Simulation summary

Crystal & Space group & System & Theory & Bulk modulus K [GPa] & lab value \\
\hline
HfZr3N4 & Cmmm & - & SevenNet-0 (machine-learned potential) & 267 & - \\
Sb2Te3 & R-3m & - & SevenNet-l3i5+D3(BJ) (machine-learned potential) & 40 & bulk modulus 40 GPa (equation of state with B' = 4.0) \\
Ca$_{3}$GeP & Pm$\bar{3}$m & - & SevenNet-0 (machine-learned potential) & 41 & - \\
CdHgZnTe3 & P3m1 & - & Stillinger-Weber (force field) & 46 & - \\
TiO$_{2}$ (titanium dioxide) & P4$_{2}$/mnm & on the lattice of SnO2 & DFT-PBEsol & 88 & unstrained TiO2 (rutile, P42/mnm): bulk modulus 215 GPa \\
tantalum vanadium nitride (Ta$_{2}$VN$_{3}$) & P$\bar{6}$ & - & PET-OMAD-S (machine-learned potential) & 292 & - \\
mercury manganese telluride (HgMnTe$_{2}$) & P$\bar{3}$m1 & - & PET-OMat-S (machine-learned potential) & 10 & - \\
Hg2ZnTe3 & C2 & - & DFT-PBE & 16 & - \\
trigonal Cd3SSeTe & P3m1 & - & Stillinger-Weber (force field) & 50 & - \\
SiGe & Pmc2$_{1}$ & - & DFT (LDA) & 86 & - \\
beryllium cadmium zinc sulfide (BeCd$_{4}$Zn$_{3}$S$_{8}$) & Pm & - & MACE-MPA-0+D3(BJ) (machine-learned potential) & 66 & - \\
cubic perovskite strontium stannate & - & - & DFT-r2SCAN & 167 & - \\
platinum bismuth antimonide (Pt$_{4}$Bi$_{7}$Sb) & R3 & - & PET-OMat-S (machine-learned potential) & 73 & - \\
LaBa$_{2}$SbO$_{6}$ & Fm$\bar{3}$m & - & MACE-MPA-0+D3(BJ) (machine-learned potential) & 122 & - \\
KLaTi2O6 & Fm-3m & on the lattice of KLaHf2O6 & DFT-PBE & 87 & - \\
strontium magnesium nitride (SrMg$_{2}$N$_{2}$) & P$\bar{3}$m1 & - & PET-MAD-S 1.6 (machine-learned potential) & 95 & - \\
MnNiC2O6 & R-3 & - & PET-OMat-S (machine-learned potential) & 109 & - \\
YTaO4 & Cmmm & - & DFT-PBEsol & 186 & - \\
Nb-Mo-Co compound NbMoCo$_{6}$ & P$\bar{6}$m2 & - & PET-OMat-S (machine-learned potential) & 223 & - \\
1T-tantalum disulfide & - & - & DFT (LDA) & 61 & - \\
Cd$_{2}$Mg$_{2}$S$_{3}$Se & Cmmm & - & DFT-PBE & 71 & - \\
PbSiGe$_{2}$ & Pmm2 & on the lattice of SnSiGe2 & MACE-MPA-0 (machine-learned potential) & 72 & - \\
copper hafnium nitride (CuHfN$_{2}$) & P3m1 & - & DFT-PBE & 183 & - \\
Sn$_{2}$GeSi & P3m1 & - & GFN1-xTB (tight binding) & 65 & - \\